First-principles data

## GaAlNP in R3m, #160, under 4 GPa pressure
PET-MAD-S 1.6 (machine-learned potential) results
average volume per atom: 15.0 Å³ per atom

## Zr5Sn3 in P6_3/mcm, #193
PW91 results
average volume per atom: 23.1 Å³ per atom

## LiW2O4 in Fd-3m, #227, under 3 GPa pressure
DFT-PBEsol results
average volume per atom: 10.1 Å³ per atom

## Be in P4_2/mnm, #136
rVV10 results
average volume per atom: 7.9 Å³ per atom
measured: Be (P63/mmc): volume = 8.11 Å³/atom (diffraction)

## TiGa3N4 in Pm-3m, #221
DFT-PBEsol results
average volume per atom: 9.6 Å³ per atom

## ordered CdSnS0.5Se1.5 in R3m, #160, biaxial ε∥ = +2%, (10-10) plane
PET-MAD-S 1.6 (machine-learned potential) results
average volume per atom: 24.9 Å³ per atom

## Mg2Zn2SeTe3 in Pm, +3% biaxial strain in the (001) plane
MACE-MPA-0 (machine-learned potential) results
average volume per atom: 31.9 Å³ per atom

## zinc-blende InP in F-43m, #216, uniaxially strained by +2.4% along [001]
DFT-PBEsol results
average volume per atom: 25.6 Å³ per atom
measured: unstrained InP (F-43m): volume = 25.41 Å³/atom (diffraction)

## Ti4Pt3NiGe4 in R3m
PET-OMat-S (machine-learned potential) results
average volume per atom: 17.3 Å³ per atom

## BaLaFe2O6 in Fm-3m
SevenNet-0 (machine-learned potential) results
average volume per atom: 12.6 Å³ per atom

## HfMoN2 in P-6m2, #187, uniaxially strained by -3% along [1-100]
DFT-PBE results
average volume per atom: 10.9 Å³ per atom

## AgCu2Sn in P-6m2, #187
DFT-PBEsol results
average volume per atom: 17.4 Å³ per atom

## ordered Hf0.75Ti0.25S2 in P-3m1, #164
rVV10 results
average volume per atom: 22.0 Å³ per atom

## NbO2 in I4_1/amd, #141
PET-OMAD-S (machine-learned potential) results
average volume per atom: 11.7 Å³ per atom
measured: NbO2 (I41/a): volume = 11.71 Å³/atom (diffraction)

## Na3As in P6_3/mmc, #194
DFT-PBE results
average volume per atom: 25.7 Å³ per atom
measured: volume = 25.17 Å³/atom (diffraction)

## ordered InP0.5As0.5 in P-4m2, #115, biaxial ε∥ = -1%, (001) plane
PET-OMAD-S (machine-learned potential) results
average volume per atom: 26.6 Å³ per atom

## W3ZrSe8 in P-6m2, #187
PBE+D3(BJ) results
average volume per atom: 20.8 Å³ per atom

## TlSe in Fm-3m, #225
DFT (LDA) results
average volume per atom: 25.2 Å³ per atom
measured: TlSe (I4/mcm): volume = 28.02 Å³/atom (diffraction)

## ZrVSi4 in F222, #22
PET-OMat-S (machine-learned potential) results
average volume per atom: 14.8 Å³ per atom

## MgCd5S3Se3 in P3m1
SevenNet-0 (machine-learned potential) results
average volume per atom: 27.6 Å³ per atom

## Cs2MnTe2 in Ibam, #72, uniaxially strained by -4.5% along [010]
DFT (r2SCAN) results
average volume per atom: 43.8 Å³ per atom
measured: unstrained Cs2MnTe2 (Ibam): volume = 43.20 Å³/atom (diffraction)

## ordered MoGe0.5Si1.5 in Amm2, #38, uniaxially strained by +0.8% along [100]
DFT (r2SCAN) results
average volume per atom: 13.9 Å³ per atom

## Ga3PSb2 in P3m1, #156
DFT-PBE results
average volume per atom: 27.1 Å³ per atom

## Sr2NiTeO6 in P4/mcc, #124
SevenNet-0 (machine-learned potential) results
remark: not the ground state
average volume per atom: 13.1 Å³ per atom
measured: Sr2NiTeO6 (C2/m): volume = 12.34 Å³/atom (diffraction)

## ordered Mg0.5Zn0.5O in Cm, #8, biaxial ε∥ = -1.5%, (001) plane
PET-OMAD-S+D3(BJ) (machine-learned potential) results
average volume per atom: 11.5 Å³ per atom

## Cu2CdSnO4 in P-31m, #162
DFT (r2SCAN) results
average volume per atom: 13.8 Å³ per atom

## SnOS in P2_13, #198
CHGNet 0.3.0 (machine-learned potential) results
average volume per atom: 16.2 Å³ per atom

## PbSi4CGe4 in Imm2, #44, biaxial ε∥ = +1%, (001) plane
DFT (r2SCAN) results
average volume per atom: 20.8 Å³ per atom

## Ta2NbC3 in Immm, #71
MACE-MPA-0 (machine-learned potential) results
average volume per atom: 11.3 Å³ per atom

## CoSe in P6_3/mmc, #194
DFT-PBEsol results
average volume per atom: 13.9 Å³ per atom
measured: volume = 15.12 Å³/atom (diffraction)

## HfZrVN3 in P3m1, #156
SevenNet-0 (machine-learned potential) results
average volume per atom: 10.8 Å³ per atom

## Na2Sn2O3 in R-3m
SevenNet-0 (machine-learned potential) results
average volume per atom: 18.6 Å³ per atom